Calculated properties

PBE0 predicts that rock-salt CdO has a calculated E_gap of 1.56 eV. Experiment gives it a band gap of 0.84 eV (rocksalt, 300 K, indirect).
r2SCAN0 predicts that K3B6O10Br (#160) has a calculated E_gap of 7.77 eV.
B3LYP gives PbVO3Cl (#62) a calculated E_gap of 3.87 eV. Experimentally, PbVO3Cl (Pnma) has a band gap of 2.25 eV (powder, diffuse reflectance).
B3LYP predicts that BSb (#216) (r²SCAN-relaxed geometry) has a calculated E_gap of 1.88 eV.